DFT results

Compound; Symmetry; System; experiment; Functional; Result
tetragonal YRu2P2; I4/mmm, #139; uniaxially strained by +2% along [001], zero transverse strain; -; PBEsol; "N(E) within ~0.2 eV of EF 0.374 states/eV per atom; strain energy per atom 4.474 meV/atom; uniaxial stress (+ tensile, − compressive) 4.746 GPa"
orthorhombic In3AuP4; Pmmm, #47; -; -; PBE+D3(BJ); calculated band-gap energy 0.00 eV
Sr2TiRuO6; P4/mmm; -2.25% biaxial strain in the (001) plane; -; RPBE; N(E) within ~0.2 eV of EF 0.317 states/eV per atom
MnSO4; Cmcm; spins alternating (001) planes; MnSO4 (Cmcm): volume 12.09 Å³/atom (diffraction); AM05; volume per atom 11.8 Å³/atom